Computed values

According to r2SCAN meta-GGA, TaTiW6 [#47] (+0.8% biaxial strain parallel to (001)) has a density of electronic states g(E) within roughly 0.2 eV on either side of the Fermi level of 0.519 states/eV per atom, an E(ε) − E(0) of 2.836 meV atom⁻¹ and a mean in-plane stress σ_∥ (positive = tensile) of 3.786 GPa. At the DFT-LDA level, GeS2Zn [#99] shows a density of electronic states g(E) within roughly 0.2 eV on either side of the Fermi level of 0.183 states/eV per atom and an average Fermi velocity of 5.141 10⁵ m/s. In the lab, Mn3Sn (P63/mmc) shows an ordered moment of 3 μB (hexagonal, AB-stacked breathing kagome, for Mn, neutron diffraction). According to GGA-PBE, Mn3Sn [#194] has a density of electronic states g(E) within roughly 0.2 eV on either side of the Fermi level of 0.861 states/eV per atom, a spin polarization near the Fermi level of -1.32 % and a maximum site-projected spin moment of 1.745 Bohr magnetons. In experiments on AgY (Pm-3m), the C11 is 102.4 GPa (300 K, experiment quoted from Morris et al. 2004) and the C12 is 54 GPa (300 K, experiment quoted from Morris et al. 2004). At the GGA-PBE level, B2 AgY shows a density of electronic states g(E) within roughly 0.2 eV on either side of the Fermi level of 0.660 states/eV per atom, an average Fermi velocity of 5.394 10⁵ m/s, a G_H of 27.66 GPa, an isotropic Young's modulus in the Voigt–Reuss–Hill (VRH) scheme of 72.88 GPa, an elastic tensor component C11 of 93.32 GPa and an elastic tensor component C12 of 53.28 GPa. Measurements on unstrained FeB (Pnma) find an ordered moment of 1.1 μB (for Fe, 4 K, magnetisation). According to GGA-PBE, beta-FeB [Pnma] (-1.5% biaxial strain in the (001) plane) has a density of electronic states g(E) within roughly 0.2 eV on either side of the Fermi level of 0.798 states/eV per atom, a spin polarization near the Fermi level of -71.77 %, a maximum site-projected spin moment of 1.230 Bohr magnetons and a mean in-plane stress σ_∥ (positive = tensile) of -7.756 GPa. At the AM05 level, alpha-elemental tantalum shows a density of electronic states g(E) within roughly 0.2 eV on either side of the Fermi level of 1.281 states/eV per atom and an average Fermi velocity of 6.207 10⁵ m/s. According to r2SCAN meta-GGA, WVC2 [Pmm2] (-2.25% biaxial strain in the (100) plane) has a density of electronic states g(E) within roughly 0.2 eV on either side of the Fermi level of 0.674 states/eV per atom, an average Fermi velocity of 3.269 10⁵ m/s, an E(ε) − E(0) of 23.53 meV atom⁻¹ and a mean in-plane stress σ_∥ (positive = tensile) of -17.52 GPa. At the DFT-LDA level, AsLi2NPb [#123] (-0.5% biaxial strain parallel to (001)) shows a density of electronic states g(E) within roughly 0.2 eV on either side of the Fermi level of 0.489 states/eV per atom, an E(ε) − E(0) of 0.420 meV atom⁻¹ and a mean in-plane stress σ_∥ (positive = tensile) of -0.860 GPa. According to DFT-LDA, Ti4ZrN5 [R-3m] (at 6 GPa) has a density of electronic states g(E) within roughly 0.2 eV on either side of the Fermi level of 0.385 states/eV per atom. According to PW91, LuAuSn [F-43m] has a density of electronic states g(E) within roughly 0.2 eV on either side of the Fermi level of 0.076 states/eV per atom. At the r2SCAN+D3(BJ) level, AgGaSeTe [#160] shows a density of electronic states g(E) within roughly 0.2 eV on either side of the Fermi level of 0.670 states/eV per atom and an average Fermi velocity of 4.729 10⁵ m/s. At the vdW-DF-cx level, GePdTi [#189] (-2% strain applied along the [11-20] axis) shows a density of electronic states g(E) within roughly 0.2 eV on either side of the Fermi level of 0.497 states/eV per atom.